Simulation summary

We ran DFT (r2SCAN) on a neutral Yb-on-Cu antisite in orthorhombic YbCu<sub>4</sub>Al<sub>8</sub> in Immm, #71 (26-atom cell) (remark: doubtful) and found that its electronic density of states near the Fermi level (within about 0.4 eV) is 0.667 states/eV per atom. Measurements on Co2FeSi (Fm-3m) find an ordered moment of 2.6 μB (L2_1 full Heusler, for Fe, 300 K, XMCD at L2). When Heusler Co<sub>2</sub>FeSi is calculated with mTASK, the electronic density of states near the Fermi level (within about 0.4 eV) is 0.147 states/eV per atom, the spin polarization near the Fermi level is 78.59 % and the largest atomic spin magnetic moment is 3.185 Bohr magnetons. We ran hybrid DFT (HSE06) on a neutral Mo vacancy (site 1 of 2) in Ta4WMo3 in Pmmm (32-atom cell) and found that its electronic density of states near the Fermi level (within about 0.4 eV) is 0.701 states/eV per atom. When a substitutional K impurity at the Sr site (next to 5 F and 4 O) in tetragonal Sr<sub>2</sub>MnO<sub>3</sub>F in P4/nmm, #129 (12.5% K) is calculated with MS-B86bl (remark: not the ground state), the electronic density of states near the Fermi level (within about 0.4 eV) is 0.155 states/eV per atom, the spin polarization near the Fermi level is 98.72 %, the net magnetic moment of the simulation cell (spin only) is 15 Bohr magnetons and the largest atomic spin magnetic moment is 3.635 Bohr magnetons. We ran TM on Hf3TiIr12 in P4/mmm and found that its electronic density of states near the Fermi level (within about 0.4 eV) is 0.735 states/eV per atom. We ran rev-vdW-DF2 on rhombohedral Ba<sub>2</sub>PtGa in R3m, #160 and found that its electronic density of states near the Fermi level (within about 0.4 eV) is 0.869 states/eV per atom. We ran MVS on tetragonal NbPt<sub>8</sub> in I4/mmm, #139 and found that its electronic density of states near the Fermi level (within about 0.4 eV) is 0.773 states/eV per atom. We ran DFT (r2SCAN) on a substitutional Zn impurity at the Al site (site 1 of 3) in tetragonal InAl<sub>5</sub> in P4/mmm, #123 (1 in 20) (remark: doubtful: the k-mesh, or the interpolation on it, may be too coarse) and found that its electronic density of states near the Fermi level (within about 0.4 eV) is 0.364 states/eV per atom. When AlB2-type ScB<sub>2</sub> is calculated with r2SCAN+SOC, the electronic density of states near the Fermi level (within about 0.4 eV) is 0.265 states/eV per atom. We ran rSCAN on a substitutional Ga impurity at the Si site in tetragonal W<sub>2</sub>Si in I4/mcm, #140 (1 in 8) and found that its electronic density of states near the Fermi level (within about 0.4 eV) is 0.559 states/eV per atom. We ran hybrid DFT (HSE06) on a neutral Si monovacancy (site 3 of 6) in monoclinic Sn<sub>2</sub>Si<sub>6</sub>C<sub>5</sub>Ge<sub>3</sub> in Pm, #6 (32-atom cell) and found that its electronic density of states near the Fermi level (within about 0.4 eV) is 0.131 states/eV per atom. When a neutral N monovacancy (site 2 of 2) in monoclinic YHf<sub>5</sub>N<sub>6</sub> in C2/m, #12 (36-atom cell) is calculated with DFT (r2SCAN), the electronic density of states near the Fermi level (within about 0.4 eV) is 0.297 states/eV per atom. When a substitutional Fe impurity at the Ta site in A15 Ta<sub>3</sub>Au (1 in 24) is calculated with DFT (r2SCAN), the electronic density of states near the Fermi level (within about 0.4 eV) is 0.987 states/eV per atom, the spin polarization near the Fermi level is -5.98 %, the net magnetic moment of the simulation cell (spin only) is 2.626 Bohr magnetons and the largest atomic spin magnetic moment is 2.711 Bohr magnetons. When a neutral Ag monovacancy (next to 9 Ag, 2 Ca and 1 Zn) in triclinic CaAg<sub>11</sub>Zn in P-1, #2 (26-atom cell) is calculated with r2SCAN+D4, the electronic density of states near the Fermi level (within about 0.4 eV) is 0.302 states/eV per atom. When cubic Ti<sub>3</sub>In in Pm-3m, #221 is calculated with MS-B86bl, the electronic density of states near the Fermi level (within about 0.4 eV) is 1.262 states/eV per atom. We ran DFT (r2SCAN) on a substitutional Pb impurity at the Bi site in rhombohedral AmBi in R-3m, #166 (1 in 14) and found that its electronic density of states near the Fermi level (within about 0.4 eV) is 1.825 states/eV per atom, its net magnetic moment of the simulation cell (spin only) is 0.000 Bohr magnetons and its largest atomic spin magnetic moment is 6.591 Bohr magnetons. When a neutral O monovacancy in cubic CuCo<sub>2</sub>O<sub>4</sub> in Fd-3m, #227 (28-atom cell) is calculated with DFT (PBEsol), the electronic density of states near the Fermi level (within about 0.4 eV) is 0.870 states/eV per atom, the spin polarization near the Fermi level is -30.17 %, the net magnetic moment of the simulation cell (spin only) is 3.678 Bohr magnetons and the largest atomic spin magnetic moment is 0.327 Bohr magnetons. When a neutral N interstitial in Ti5Si3O in P63/mcm (36-atom cell) is calculated with DFT (PBEsol), the electronic density of states near the Fermi level (within about 0.4 eV) is 0.512 states/eV per atom. When trigonal TiCoSi in P31m, #157 is calculated with HISS, the electronic density of states near the Fermi level (within about 0.4 eV) is 0.288 states/eV per atom. In the lab, Mn3Si (Fm-3m) shows an ordered moment of 2 μB (Heusler type, for Mn, Mn I site, approximate). We ran vdW-DF2 on Mn3Si in Fm-3m and found that its electronic density of states near the Fermi level (within about 0.4 eV) is 1.046 states/eV per atom, its spin polarization near the Fermi level is 54.93 % and its largest atomic spin magnetic moment is 1.959 Bohr magnetons. When Cu substituting for Pt in Pt2Sn in I4/mmm (1 in 16) is calculated with hybrid DFT (HSE06), the electronic density of states near the Fermi level (within about 0.4 eV) is 0.276 states/eV per atom. We ran DFT (PBEsol) on orthorhombic TiMo<sub>2</sub>CrC<sub>4</sub> in Pmm2, #25 and found that its electronic density of states near the Fermi level (within about 0.4 eV) is 0.580 states/eV per atom, its spin polarization near the Fermi level is -1.69 % and its largest atomic spin magnetic moment is 0.156 Bohr magnetons. We ran DFT (r2SCAN) on a neutral vanadium monovacancy in tetragonal VRh<sub>2</sub>Ga in I4/mmm, #139 (32-atom cell) and found that its electronic density of states near the Fermi level (within about 0.4 eV) is 0.617 states/eV per atom, its net magnetic moment of the simulation cell (spin only) is 0.000 Bohr magnetons and its largest atomic spin magnetic moment is 0.000 Bohr magnetons. We ran r2SCAN+rVV10 on a substitutional Ni impurity at the Cr site in cubic CuCr<sub>2</sub>O<sub>4</sub> in Fd-3m, #227 (25% Ni) and found that its electronic density of states near the Fermi level (within about 0.4 eV) is 0.451 states/eV per atom, its spin polarization near the Fermi level is 99.35 %, its net magnetic moment of the simulation cell (spin only) is 8 Bohr magnetons and its largest atomic spin magnetic moment is 2.360 Bohr magnetons. When a substitutional N impurity at the O site (4-fold site) in rhombohedral Y<sub>6</sub>BiO<sub>12</sub> in R-3, #148 (4.17% N) is calculated with DFT-LDA, the electronic density of states near the Fermi level (within about 0.4 eV) is 0.082 states/eV per atom. When a neutral Ca-on-La antisite in hexagonal CaLaNi<sub>4</sub>Ge<sub>2</sub> in P-6m2, #187 (32-atom cell) is calculated with DFT (PBEsol), the electronic density of states near the Fermi level (within about 0.4 eV) is 0.613 states/eV per atom. When a neutral Pt monovacancy in cubic TiCo<sub>4</sub>Pt in F-43m, #216 (24-atom cell) is calculated with TM (remark: doubtful), the electronic density of states near the Fermi level (within about 0.4 eV) is 1.089 states/eV per atom, the spin polarization near the Fermi level is -59.53 %, the net magnetic moment of the simulation cell (spin only) is 22.31 Bohr magnetons and the largest atomic spin magnetic moment is 1.587 Bohr magnetons. When a substitutional Ga impurity at the Ta site in alpha-Ta<sub>2</sub>C in P-3m1, #164 (5.56% Ga) is calculated with DFT (r2SCAN), the electronic density of states near the Fermi level (within about 0.4 eV) is 0.259 states/eV per atom. We ran v2-sregTM on a substitutional Co impurity at the Fe site in hexagonal Fe<sub>3</sub>GaSi<sub>2</sub> in P6/mmm, #191 (16.7% Co) and found that its electronic density of states near the Fermi level (within about 0.4 eV) is 0.548 states/eV per atom, its spin polarization near the Fermi level is -54.01 %, its net magnetic moment of the simulation cell (spin only) is 7.032 Bohr magnetons and its largest atomic spin magnetic moment is 1.563 Bohr magnetons. When fcc Ir in Fm-3m is calculated with DFT (r2SCAN), the electronic density of states near the Fermi level (within about 0.4 eV) is 0.901 states/eV per atom. We ran HISS on monoclinic Hf<sub>2</sub>Zr<sub>2</sub>NbN<sub>5</sub> in C2, #5 and found that its electronic density of states near the Fermi level (within about 0.4 eV) is 0.283 states/eV per atom. We ran MGGAC on Hf substituting for Ta (next to 4 Ir and 4 Mo) in Ta4Mo3Ir in Pmmm (12.5% Hf) (remark: doubtful: the average over energy may be far from the value at the Fermi level itself, and can even change the other way) and found that its electronic density of states near the Fermi level (within about 0.4 eV) is 0.557 states/eV per atom.